DFT results

We ran GGA-PBE on LaLu2O6Y (Pm, No. 6) (under uniaxial strain of +1% in the [100] direction) and found that its computed bandgap is 3.5 eV.
We ran SevenNet-l3i5 (machine-learned potential) on Ca3MnO4 (P4/mmm) (remark: not the ground state) and found that its volume is 13 Å³/atom.
We ran GGA-PBEsol on kalsilite (AlKO4Si) (P63, No. 173) (biaxially strained by -2% in the (11-20) plane) and found that its lattice parameter c is 8.631 Å, its density is 2.663 g/cm³, its average nearest-neighbor distance ⟨dNN⟩ is 1.817 Å, its shortest K nearest-neighbour distance is 2.885 Å, its maximum first-shell K–neighbour separation r_max is 2.979 Å and its lattice strain perpendicular to the (11-20) planes is 1.205 %. Experiment gives unstrained AlKO4Si (kalsilite, P63) c = 8.703 Å (298 K, X-ray diffraction) and a density of 2.621 g/cm³ (from cell volume).
When Al2N5Sc2Y (R3m, No. 160) (R3m ordered phase, 20% dissimilar pairs) is calculated with PET-OMAD-S (machine-learned potential), the volume is 11 Å³/atom.
We ran SevenNet-0 (machine-learned potential) on IrMn (P4/mmm, No. 123) (remark: not the ground state) and found that its isotropic shear modulus μ (Hill approximation) is 83.22 GPa, its modulus of elasticity (Hill average) is 221.0 GPa, its elastic constant C11 is 388.4 GPa, its elastic constant C12 is 68.16 GPa, its elastic constant C13 is 163.8 GPa and its elastic constant C33 is 372.4 GPa.
When As2GaIn (P3m1, No. 156) (using the InGaSb2 cell parameters) is calculated with PET-OMat-S (machine-learned potential), the isotropic shear modulus μ (Hill approximation) is 21.59 GPa, the modulus of elasticity (Hill average) is 43.12 GPa, the elastic constant C11 is 44.49 GPa, the elastic constant C12 is 1.89 GPa, the elastic constant C13 is -3.25 GPa and the elastic constant C33 is 49.23 GPa.
When AlGaO6Sc2 (R3, No. 146) (biaxially strained by +3.6% in the (0001) plane) is calculated with PET-OMAD-S (machine-learned potential), the volume is 11 Å³/atom.
We ran r²SCAN on Sn2Si2CGe3 (R3m) (at 2 GPa) and found that its density of states N(E) averaged over approximately EF ± 0.2 eV is 0.168 states/eV per atom.
We ran PBE+D3(BJ) on MoReS3Se (P-6m2, No. 187) (+3% (0001) biaxial strain, out-of-plane dimension fixed) and found that its average nearest-neighbor distance ⟨dNN⟩ is 2.430 Å, its shortest S nearest-neighbour distance is 2.372 Å and its maximum first-shell S–neighbour separation r_max is 2.423 Å.
We ran HSE06@PBE on MgO3Zn2 (Cm, No. 8) (under uniaxial strain of -1% in the [010] direction) and found that its computed smallest direct gap is 3.135 eV. Experiment gives MgO3Zn2 (alloy, P63mc) a band gap of 3.99 eV (film, optical transmission).
We ran GGA-PBEsol on Al2GaInO6 (R3, No. 146) (at a pressure of 7.5 GPa) and found that its static dielectric constant is 12.
We ran PET-MAD-S 1.6 (machine-learned potential) on HfWN2 (P-6) (remark: without LO-TO splitting) and found that its highest Γ-point phonon frequency is 716 cm-1.
We ran PBEsol+D3(BJ) on CdCl2 (P-3m1, No. 164) (remark: doubtful: it includes the strain energy of another functional's geometry) and found that its structural energy difference relative to the R-3m form is -0.22 meV per atom.
When Cu2GaAlS4 (I-4) is calculated with GGA-PBE, the volume is 19 Å³/atom.
We ran PBE+D3(BJ) on Zn2PBr (R3m) (+1% biaxial strain in the (0001) plane) and found that its volume is 24 Å³/atom.
When Si7Sn (Amm2, No. 38) (biaxially strained by +1% in the (001) plane) is calculated with GFN1-xTB (tight binding), the volume is 23 Å³/atom.